At the r2SCANh level, wolframite-type MgWO₄ in P2/c (+2% biaxial strain in the (001) plane, other dimensions held) shows a theoretical minimum direct band gap of 4.768 eV. When unstrained MgWO4 (wolframite, monoclinic, P2/c) is measured, the band gap is 4.06 eV.
At the HSE06 hybrid DFT level, YGaV2O8 in I-4 shows a theoretical minimum direct band gap of 3.384 eV.
According to HSE06 hybrid DFT, Al1 As2 Ga3 Sb2 in P3m1 (at 4 GPa) has a theoretical minimum direct band gap of 0.412 eV.
According to HISS, Ir4 P4 S1 Te3 in R3 (+1.5% biaxial strain in the (0001) plane) has a theoretical minimum direct band gap of 2.702 eV, a strain energy Es of 8.064 meV atom⁻¹ and an average of the two in-plane principal stresses (tension taken as positive) of 4.811 GPa.
According to HISS, F3 O3 Rb3 W1 in R3 (+3% shear strain between [1-100] and [11-20]) has a theoretical minimum direct band gap of 6.937 eV.
According to r2SCAN0, ordered Mg₀.₅Cd₀.₅Te in R3m (-3% uniaxial strain along [0001], other dimensions held) has a theoretical minimum direct band gap of 3.113 eV.
According to SCAN0, Ba2H2O2ClBr in P3m1 has a theoretical minimum direct band gap of 6.883 eV.
According to r2SCAN meta-GGA, Li2 Na4 P1 Sb1 in Amm2 has a theoretical minimum direct band gap of 1.297 eV.
At the M08-SO level, Cd3 Mg1 S2 Te2 in R3m shows a theoretical minimum direct band gap of 2.424 eV.
At the evGW0@r2SCAN level, S3 Se3 Sn2 Ti1 in P3m1 (at 2 GPa) shows a theoretical minimum direct band gap of 1.518 eV.
At the HSE06 hybrid DFT level, Na3 P1 Te4 in I4̄3m shows a theoretical minimum direct band gap of 0.468 eV.
According to DFT (PBEsol), Hg1 S1 Se2 Zn2 in Cm has a theoretical minimum direct band gap of 0.416 eV.
According to r2SCAN+D3(BJ)-ATM, Li5 P1 S1 in P4/mmm has a theoretical minimum direct band gap of 2.534 eV.
According to vdW-DF3-opt2, Ga1 In2 N5 Y2 in R3̄m (-0.75% biaxial strain in the (10-10) plane) has a theoretical minimum direct band gap of 1.415 eV.
According to HSE06 hybrid DFT, Cd1 Sb4 Sn2 Zn1 in I4̄ has a theoretical minimum direct band gap of 0.281 eV.
At the WC level, Al8 As3 P4 Sb1 in P3m1 shows a theoretical minimum direct band gap of 0.453 eV.
At the r2SCAN50+SOC level, rhombohedral LaAlO₃ in R3̄c (+2.4% uniaxial strain along [1-100], other dimensions held) shows a theoretical minimum direct band gap of 8.388 eV. Measurements on unstrained LaAlO3 (perovskite, R-3c) find a band gap of 5.6 eV.
According to HSE06 hybrid DFT, Hg2 S3 Te1 Zn2 in Cm has a theoretical minimum direct band gap of 0.501 eV.
At the DD-RSH-CAM level, palmierite-type Sr₃V₂O₈ (-1.2% biaxial strain in the (0001) plane) shows a theoretical minimum direct band gap of 7.437 eV. Experimentally, unstrained Sr3V2O8 (rhombohedral, R-3m) has an optical gap of 3.85 eV (fundamental absorption boundary, optical absorption).
According to HSE06 hybrid DFT, Al1 As2 Ga4 Sb3 in Imm2 has a theoretical minimum direct band gap of 0.806 eV.
At the HSE06 hybrid DFT level, N2 O1 Si2 in Cmc2₁ shows a theoretical minimum direct band gap of 6.567 eV.
At the r2SCAN meta-GGA level, ordered Ga₀.₆₂₅Al₀.₃₇₅As in P3m1 shows a theoretical minimum direct band gap of 1.233 eV.
According to HSE06 hybrid DFT, RbAlSiO4 in I-4 has a theoretical minimum direct band gap of 6.143 eV.
At the HSE06 hybrid DFT level, alpha-quartz GeO₂ in P3₁21 (+1.6% uniaxial strain along [1-100], other dimensions held) shows a theoretical minimum direct band gap of 5.506 eV. When unstrained GeO2 (hexagonal, quartz type, P3121) is measured, the band gap is 6.6 eV.
According to r2SCAN meta-GGA, Ag4 H5 Li1 in I4/m (on the lattice of LiAg4F5) has a theoretical minimum direct band gap of 1.072 eV.
According to HSE06 hybrid DFT, ordered Sc₀.₅Al₀.₅N in P3m1 (-2.4% biaxial strain in the (0001) plane) has a theoretical minimum direct band gap of 4.149 eV.
At the DFT (PBEsol) level, ordered Mg₀.₄Cd₀.₆S in Imm2 (-1% biaxial strain in the (100) plane) shows a theoretical minimum direct band gap of 1.722 eV.
According to TASK, cooperite (PtS) (+2% uniaxial strain along [100]) has a theoretical minimum direct band gap of 0.934 eV. As measured, unstrained PtS (tetragonal, B17, P42/mmc) has an optical gap of 0.8 eV (polycrystal).
At the evGW@r2SCAN level, half-Heusler TiPtGe in F4̄3m (+1.5% uniaxial strain along [110], other dimensions held) shows a theoretical minimum direct band gap of 2.312 eV.
At the HSE06 hybrid DFT level, MgAl₂O₄ spinel in Fd3̄m (+2% uniaxial strain along [110]) shows a theoretical minimum direct band gap of 7.011 eV.
According to HISS, MgZnO2 in C222 has a theoretical minimum direct band gap of 4.680 eV. When MgZnO2 (alloy, P63mc) is measured, the band gap is 4.5 eV (film).
According to RS-DDH, YSc2Ga3N6 in P-3m1 has a theoretical minimum direct band gap of 1.696 eV.